Calculated properties

spinel zinc cobaltite, r2SCAN+U relaxed structure; B3LYP; calculated bandgap: 4.10 eV; vs experiment: ZnCo2O4 (Fd-3m): band gap = 1.3 eV (film, x-ray photoemission and absorption with optical spectroscopy)
pyrophanite (MnTiO3) (R-3); B3LYP; average volume per atom: 11.1 Å3/atom; vs experiment: volume = 10.89 Å³/atom (diffraction)